Simulation summary

We ran r²SCAN+rVV10 on YBiCl6 (space group Amm2) and found that its volume per atom is 24.3 Å^3/atom. When KCdP (space group P6_3/mmc) is calculated with hybrid DFT (HSE06), the computed minimum direct band gap is 1.03 eV. When BaAs4O6Te (space group P6/mmm) is calculated with hybrid DFT (HSE06), the computed minimum direct band gap is 2.23 eV. When HfAu3 (space group P6_3/mmc) is calculated with DFT (r2SCAN), the mass per unit volume is 17.56 g/cm³, the energy of cohesion is 4.57 eV/atom and the Fermi-level density of states is 0.538 per eV per atom. We ran hybrid DFT (HSE06) on PtInCl7 (space group C222) and found that its computed bandgap is 3.12 eV. We ran HSE (33% exact exchange) defect energies in mass action on ZnTe:Cu (N_Cu = 10^16.7 cm⁻³, T_growth = 925 °C, anion share = 0.79) and found that its log₁₀ of the valence-band hole concentration in cm⁻³ is 17.53, its common logarithm of the solubility per cubic centimeter is 21.31 and its chemical-potential supersaturation is -1.43 eV. We ran r²SCAN+rVV10 on HgF2 (space group P-3m1) and found that its mass per unit volume is 9.42 g/cm³, its energy relative to the most stable decomposition products is 103 meV per atom and its energy of cohesion is 2.36 eV/atom. In experiments on HgF2 (Fm-3m), the cohesive energy is 2.25 eV per atom (heats of formation). When LaTeF (space group P4/nmm) is calculated with r²SCAN, with faces that a learned potential relaxed and DFT didn't, the 5 nm particle formation energy from slabs optimized with a machine learning potential rather than DFT is -2.899 eV/atom. We ran r²SCAN+rVV10 on marcasite-type RuSb2 (space group Pnnm) and found that its E_form is -0.30 eV/atom. Experiment gives it a formation enthalpy of -50.39 kJ/mol (powder, high-temperature direct synthesis calorimetry). When Au3Pd/Pd/Pt(111) (ε = +1.5%, T = 400 °C, p = 10000 Pa) is calculated with VASP (RPBE), the lowest energy of exchange with the subsurface layer is 0.27 eV, the activation barrier for the O + H reaction is 0.80 eV, the activation energy for OH + H is 0.41 eV and the log₁₀(t_clean/s) is -1.22. When TiTeS (space group P3m1) is calculated with r²SCAN, from the Fermi surface, the mean plasma frequency is 1.73 eV. We ran DFT (r2SCAN) on the (101) surface plane of HT-TiPtGe and found that its vacuum work function is 4.23 eV. We ran DFT (r2SCAN) on Pb2O(SeO4) (space group C2/m) and found that its E_form is -1.12 eV/atom. We ran r²SCAN+rVV10 on Li4Lu5Po6Te4 (space group P-3m1) and found that its total magnetic moment per atom is 0.00 μB per atom. We ran DFT (r2SCAN) on InZr2SbO8 (space group C2/m) and found that its total magnetic moment per atom is 0.00 μB per atom. When He_{i} in YZrSi2 (space group P2_1/m) is calculated with DFT (r2SCAN), the single-atom helium binding energy in the host is -2.16 eV, the V(host + one He atom) − V(host) is 4.5 Å³ and the M_tot(host cell + one He atom) − M_tot(host cell) is 0.00 μB. When Ni23B6 (space group Fm-3m) is calculated with DFT (r2SCAN), the volume per atom is 9.5 Å^3/atom. Measurements on it find a volume of 10.74 Å³/atom (diffraction). When Rb4ZrO4 (space group P-42_1c) is calculated with hybrid DFT (HSE06), the computed bandgap is 4.53 eV. We ran HSE06+D3 on PbMgI4 (space group C2/m) and found that its volume per atom is 36.6 Å^3/atom. We ran DFT (PBE) on Ba3Mo4Rh2P6 (space group I4/mmm) and found that its mass per unit volume is 6.35 g/cm³, its energy relative to the most stable decomposition products is 28 meV per atom, its energy of cohesion is 5.00 eV/atom and its Fermi-level density of states is 0.60 per eV per atom. When 4H-SiC, doped with 10^17 cm⁻³ Ga, grown at 1425 °C with anion share 0.8 is calculated with HSE06 defect energies in mass action, the common logarithm of the solubility per cubic centimeter is 17.91 and the chemical-potential supersaturation is -0.551 eV. We ran DFT (r2SCAN) on ZrTa4B10 (space group P6/mmm) and found that its volume per atom is 9.3 Å^3/atom. When Br/Ge1Si1/Br under 2% tensile strain at an electron density of 2.5×10¹³ cm⁻² is calculated with our DFT code (LDA, charged gate), the energy-gap Stark shift is 19 meV and the capacitance-equivalent thickness (CET) is 1.51 nm. When Si: silicon with 1 B and 1 C added, in charge state +1, structure 2f9650 is calculated with our DFT code (PBEsol), the ΔE vs. initial structure is 0.21 eV. When LiSrAlF6 (LiSAF) is calculated with r²SCAN+rVV10, the mass per unit volume is 3.48 g/cm³, the energy relative to the most stable decomposition products is 7 meV per atom and the energy of cohesion is 5.30 eV/atom. As measured, it has a density of 3.45 g/cm³ (trigonal, 300 K). When MgAl3C3 (space group P6_3/mmc) is calculated with DFT (r2SCAN), the E_form is -0.06 eV/atom. When SiH2Cl2 in a process run at 150 °C is calculated with B3LYP-D3(BJ) saddle energies with OrbMol vibrations in transition-state theory and a hole-coating simulation, the log10 of the exposure required to coat the hole, in Pa·s is 2.02. We ran the study of a defect (r²SCAN+rVV10, against HSE06's band edges) on Te on I's site in RaAcI5 (space group P21/m) and found that its defect formation energy at mid-gap under the most favorable growth conditions is 0.48 eV. When TiN: the TiN(001) surface with 3 Al added and 1 N removed, structure 70831b is calculated with DFT (r2SCAN), the ΔE vs. initial structure is -0.34 eV. We ran r²SCAN+rVV10 on ZnAl2S4 (space group Fd-3m) and found that its mass per unit volume is 3.30 g/cm³, its energy relative to the most stable decomposition products is -39 meV per atom and its energy of cohesion is 4.29 eV/atom. In the lab, it shows a density of 3.306 g/cm³ (spinel, X-ray density). When GdYAc2O6 (space group P2_1/c) is calculated with DFT (r2SCAN) (remark: the magnetic order is undecided), the total magnetic moment per atom is 0.70 μB per atom. When SrEuF4 (space group P4/mmm) is calculated with DFT (r2SCAN), the mass per unit volume is 5.37 g/cm³, the energy relative to the most stable decomposition products is 0 meV per atom and the energy of cohesion is 5.41 eV/atom.